First-principles data

| crystal | space group | system | measured | method | remark | result |
|---|---|---|---|---|---|---|
| MnCd4S5 | P3m1, no. 156 | - | - | DFT (PBEsol) | - | maximum local spin moment 4.228 μ_B |
| PtCuAl | F-43m, no. 216 | - | - | DFT (PBE) | - | heat of formation -0.4 eV atom⁻¹ |
| CaHfO2S | P4/mmm, no. 123 | 3 GPa | - | DFT (PBE) | - | volume change -2.477 % |
| GeSi3C | Cm | +3% biaxial strain in the (001) plane | - | PET-OMat-S (machine-learned potential) | - | volume 17 Å³/atom |
| HfTa4C5 | R-3m | -1% biaxial strain in the (0001) plane | - | DFT (PBEsol) | - | N(E) within ~0.2 eV of EF 0.276 states/eV per atom; E_strain 4.338 meV atom⁻¹; average in-plane stress (tensile positive) -6.238 GPa |
| Ba2SbI | P4/mmm, no. 123 | +0.8% isotropic strain within the (001) plane | - | DFT (PBE) | - | N(E) within ~0.2 eV of EF 0.151 states/eV per atom; E_strain 0.968 meV atom⁻¹; average in-plane stress (tensile positive) 0.447 GPa |
| Ge2SiC | Cm | +4.5% uniaxial strain along [001] | - | DFT (r2SCAN) | - | distance from Si to its farthest first-shell neighbor 2.508 Å; mean ε_trans -1.100 % |
| defect chalcopyrite CdGa2S4 | I-4 | - | smallest direct gap = 3.25 eV (thiogallate, 300 K, forbidden transition, optical) | HSE03 | - | calculated Eg^dir 2.977 eV |
| defect chalcopyrite HgAl2Se4 | - | +1.5% isotropic strain within the (110) plane | - | DFT (PBEsol) | - | total (electronic + ionic) dielectric constant 12 |
| Pb2AsVO6 | Pmm2 | on the lattice of Pb2AsTaO6 | - | DFT (PBE) | - | N(E) within ~0.2 eV of EF 0.186 states/eV per atom; spin polarisation near the Fermi level 68.55 %; maximum local spin moment 0.188 μ_B |
| BiRu2AsO6 | R3, no. 146 | 12 GPa | - | rev-vdW-DF2 | - | calculated band-gap energy 0.0 eV |
| Ag3Sn | P-6m2, no. 187 | 2.5 GPa | Ag3Sn (Pmmn) at ambient pressure: volume = 18.49 Å³/atom (diffraction) | WC | - | volume 18 Å³/atom |
| GeSe | P6_3mc, no. 186 | - | - | DFT (LDA) | - | energy difference ΔE vs. the rock salt (B1) structure 181.0 meV atom⁻¹ |
| Fe3Zn | Fm-3m, no. 225 | 5 GPa | - | DFT (r2SCAN) | - | N(E) within ~0.2 eV of EF 0.582 states/eV per atom; Fermi velocity averaged over the Fermi surface 3.815 10⁵ m/s; spin polarisation near the Fermi level -48.18 %; maximum local spin moment 2.743 μ_B |
| Mg3ZnS4 | Pm-3m | - | - | PET-OMat-S (machine-learned potential) | - | heat of formation -1.2 eV atom⁻¹ |
| In2PI | P-6m2, no. 187 | 2 GPa | - | rev-vdW-DF2 | - | volume change -10.41 % |
| Au2GeS3 | Cc, no. 9 | - | - | SCAN | - | calculated band-gap energy 0.8 eV |
| ordered Mg0.5Zn0.5Ga2O4 | F-43m, no. 216 | - | - | DFT (PBE) | - | directional harmonic mean hole mass ⟨1/mh*⟩⁻¹ 2.369 m_e |
| LiBF4 | Cmcm, no. 63 | - | - | DFT (PBE) | doubtful | lattice parameter b 7.364 Å; unit-cell edge length c 6.088 Å |
| Mg2OsH6 | Fm-3m, no. 225 | - | - | PET-OMat-S (machine-learned potential) | - | volume 8 Å³/atom |
| HfSnS4 | Cmmm, no. 65 | - | - | DFT (r2SCAN) | - | N(E) within ~0.2 eV of EF 0.033 states/eV per atom |
| HfTi4V2N7 | R3m, no. 160 | -0.75% isotropic strain within the (0001) plane | - | DFT (PBEsol) | - | a-axis length 2.965 Å; unit-cell edge length c 51.15 Å; theoretical density 7.292 g cm⁻³; average nearest-neighbor distance ⟨dNN⟩ 2.089 Å; min. Hf–1NN distance 2.184 Å; distance from Hf to its farthest first-shell neighbor 2.187 Å |
| LiSr3TaO6 | R-3c | - | - | PBE0@PBE | - | calculated band-gap energy 6.3 eV |
| Si3Ge8C | Pm | - | - | DFT (LDA) | - | heat of formation 0.2 eV atom⁻¹ |